First-principles data

Q: What does DFT (LDA) give for O3 Ru1 Ti1 in Cc (remark: doubtful: it includes the strain energy of another functional's geometry)?
A: The total-energy difference E − E_R3c is -0.840 meV per atom.

Q: What does DFT (PBE) give for rocksalt MnSe (remark: not the ground state; without LO-TO splitting)?
A: The top zone-centre optical mode is 156 cm^-1.

Task: estimate the PBE0 result for ordered Ga0.5In0.5N in P3m1.
Answer: computed band gap E_g 2.15 eV
As measured, Ga0.5In0.5N (alloy, wurtzite, P63mc) has a band gap of 1.75 eV (film, 295 K, optical absorption).

Q: What does DFT (PBEsol) give for MgZn3O4 in Amm2?
A: The electron band mass is 0.22 m_0.